First-principles data

Compound & Symmetry & System & Theory & Fractional contribution of the wave-like channel to κ$_{ph}$ at T = 300 K from the BTE using a machine-learning potential (MLP) [%] & Four-phonon scattering fraction for heat-carrying phonons at 300 K (BTE, MLIP) [%] & Phonon mean free path at which the normalized cumulative κ$_L$ reaches 0.5 (BTE with an MLFF, T = 300 K) [nm] & aa component of the lattice thermal conductivity tensor at 300 K (phonon Boltzmann equation, ML interatomic potential) [W/m-K] & Lattice thermal conductivity κ$_b$ at 300 K from BTE calculations with an ML potential [W/m-K] & κ$_L$,c(300 K) from MLIP + phonon BTE [W/m-K] & experiment \\
\hline
trigonal AlGeAs & P3m1 & temperature: 300 & Boltzmann equation in PET-MAD, on a structure that the potential relaxed and DFT didn't & 0.23 & 10.2 & 225.2 & 44.65 & 44.65 & 34.65 & - \\
NaCu3Sn2O6 & C2/m & temperature: 300 & Boltzmann equation in PET-MAD, on a structure that the potential relaxed and DFT didn't & 1.64 & 15.2 & 100.0 & 9.35 & 6.97 & 20.65 & - \\
Cu3PdO4 & P42/m & temperature: 300 & Boltzmann equation in PET-MAD, on a structure that the potential relaxed and DFT didn't & 4.33 & 4.8 & 41.7 & 9.13 & 9.13 & 8.61 & - \\
orthorhombic MgCdSb$_4$ & F222 & temperature: 300 & Boltzmann equation in PET-MAD, on a structure that the potential relaxed and DFT didn't & 1.92 & 14.8 & 61.0 & 2.04 & 2.41 & 2.71 & - \\
orthorhombic hafnium germanate & Cmmm & temperature: 300, grain: 20 & Boltzmann equation in PET-MAD, on a structure that the potential relaxed and DFT didn't & 1.46 & 3.8 & 56.4 & 17.18 & 23.35 & 26.25 & - \\
monoclinic Ga$_4$GeO$_8$ & C2/m & temperature: 300 & Boltzmann equation in PET-MAD, on a structure that the potential relaxed and DFT didn't & 2.56 & 4.4 & 44.7 & 9.71 & 22.11 & 11.22 & - \\
Zr3O4S2 & I4/mmm & temperature: 300 & Boltzmann equation in PET-MAD, on a structure that the potential relaxed and DFT didn't & 5.06 & 4.4 & 15.9 & 12.21 & 12.21 & 5.42 & - \\
rhombohedral BaAl$_6$TiO$_{12}$ & R$\bar{3}$ & temperature: 300 & Boltzmann equation in PET-MAD, on a structure that the potential relaxed and DFT didn't & 14.78 & 5.4 & 15.9 & 6.12 & 6.12 & 6.07 & - \\
monoclinic GaSClO$_4$ & C2/c & temperature: 300 & Boltzmann equation in PET-OMat, on a structure that the potential relaxed and DFT didn't & 20.37 & 29.3 & 5.6 & 2.17 & 1.26 & 1.77 & - \\
CdSb-type zinc monoarsenide & - & temperature: 300 & Boltzmann equation in PET-MAD, on a structure that the potential relaxed and DFT didn't & 6.03 & 7.6 & 62.9 & 2.82 & 3.68 & 3.52 & thermal conductivity 2 W/(m K) (295 K, total conductivity measured at 2-400 K) \\
wurtzite-derived orthorhombic zinc tin nitride & Pna2$_1$ & temperature: 300 & Boltzmann equation in PET-MAD, on a structure that the potential relaxed and DFT didn't & 0.53 & 5.3 & 237.4 & 44.98 & 43.63 & 49.28 & - \\
trigonal CaSc$_2$Zr$_3$Co$_4$Bi$_4$Te$_2$ & P3m1 & temperature: 300 & Boltzmann equation in PET-MAD, on a structure that the potential relaxed and DFT didn't & 4.86 & 4.9 & 39.3 & 5.61 & 5.61 & 3.26 & - \\
tetragonal gallium monoxide & P4$_2$/m & temperature: 300 & Boltzmann equation in PET-MAD, on a structure that the potential relaxed and DFT didn't & 0.51 & 8.7 & 71.1 & 13.00 & 13.00 & 36.98 & - \\
trigonal NaAgPbCd$_3$O$_6$ & P3$_1$12 & temperature: 300 & Boltzmann equation in PET-MAD, on a structure that the potential relaxed and DFT didn't & 28.80 & 13.0 & 18.5 & 2.34 & 2.34 & 2.09 & - \\
tetragonal CsMgP & P4/nmm & temperature: 300 & Boltzmann equation in PET-MAD, on a structure that the potential relaxed and DFT didn't & 1.97 & 13.3 & 17.7 & 4.63 & 4.63 & 1.20 & - \\
LiCu5Ta2Se8 & P-42m & temperature: 300 & Boltzmann equation in PET-MAD, on a structure that the potential relaxed and DFT didn't & 2.02 & 17.3 & 96.3 & 4.90 & 4.90 & 1.52 & - \\
In6MoO12 & R-3 & temperature: 300 & Boltzmann equation in PET-MAD, on a structure that the potential relaxed and DFT didn't & 41.00 & 8.0 & 6.6 & 1.65 & 1.65 & 2.37 & - \\
tetragonal Zn$_2$SnAs$_2$Se & I$\bar{4}$m2 & temperature: 300 & Boltzmann equation in PET-MAD, on a structure that the potential relaxed and DFT didn't & 0.55 & 10.4 & 166.6 & 16.62 & 16.62 & 11.19 & - \\
orthorhombic CuPd$_3$O$_4$ & Pnnm & temperature: 300 & Boltzmann equation in PET-OMat, on a structure that the potential relaxed and DFT didn't & 0.92 & 8.5 & 124.1 & 31.88 & 34.15 & 39.13 & - \\
orthorhombic MgZnNI & Pbca & temperature: 300 & Boltzmann equation in PET-MAD, on a structure that the potential relaxed and DFT didn't & 26.65 & 11.7 & 5.3 & 1.74 & 1.34 & 1.24 & - \\
trigonal KMg$_8$Ge$_2$As$_3$ & P$\bar{3}$m1 & temperature: 300 & Boltzmann equation in PET-MAD, on a structure that the potential relaxed and DFT didn't & 6.80 & 8.8 & 20.1 & 3.90 & 3.90 & 1.42 & - \\
monoclinic La$_4$Cu$_3$MoO$_{12}$ & P2$_1$/m & temperature: 300 & Boltzmann equation in PET-OMat, on a structure that the potential relaxed and DFT didn't & 21.46 & 7.8 & 26.3 & 1.67 & 2.29 & 1.90 & - \\
rhombohedral LiIn$_4$P$_3$TeS & R3m & temperature: 300 & Boltzmann equation in PET-MAD, on a structure that the potential relaxed and DFT didn't & 0.50 & 15.5 & 114.4 & 19.65 & 19.65 & 1.68 & - \\
LiBC & P63/mmc & temperature: 300 & Boltzmann equation in PET-MAD, on a structure that the potential relaxed and DFT didn't & 0.00 & 11.0 & 32.0 & 106.21 & 106.21 & 18.94 & - \\